Simulation summary

ferroelectric NaNO2 (110) surface, film thickness 5.9 Å
functional: r2SCAN meta-GGA
calculated band gap: 3.1 eV
observed: bulk NaNO2 (Imm2): optical gap = 3.22 eV (77 K, optical absorption onset)

CuScW2O8 (space group C2/c, No. 15)
functional: DFT (PBEsol)
density: 7.413 g/cm³
mean distance to the nearest neighbour: 1.895 Å
lattice constant a: 9.487 Å
lattice constant b: 11.51 Å
lattice constant c: 4.957 Å
β of the conventional cell: 91.10 °

ordered Mg0.5Hg0.5Se (space group R3m, No. 160)
functional: DFT (PBE)
lattice constant a: 4.351 Å
lattice constant c: 21.07 Å

ordered Ga0.5Al0.5N (11-20) surface (space group P3m1, No. 156), film thickness 4.7 Å
functional: DFT (PBEsol)
ionization energy: 5.5 eV

In (space group P63/mmc, No. 194)
functional: r2SCAN+rVV10
remark: doubtful
mean Fermi velocity: 11.15 10⁵ m/s

V3Ga (010) surface (space group Cmmm, No. 65), film thickness 6.2 Å
functional: PW91
surface energy: 1.9 J/m²

ordered K3AuSi1.5Ge2.5 (space group Pm, No. 6)
functional: PET-MAD-S 1.6 (machine-learned potential)
bulk modulus: 22 GPa

ordered LiGaSi0.5Ge0.5 (space group P-4m2, No. 115)
functional: DFT (PBEsol)
density of states within about 0.4 eV of the Fermi level: 0.055 states/eV per atom
shear modulus (Hill average): 41.92 GPa
Young's modulus (Hill average): 101.9 GPa
energy of mixing from LiGaSi and LiGaGe in the F-43m structure: 1.593 meV/atom
longitudinal speed of sound in a polycrystal: 5.321 km/s
transverse speed of sound in a polycrystal: 3.205 km/s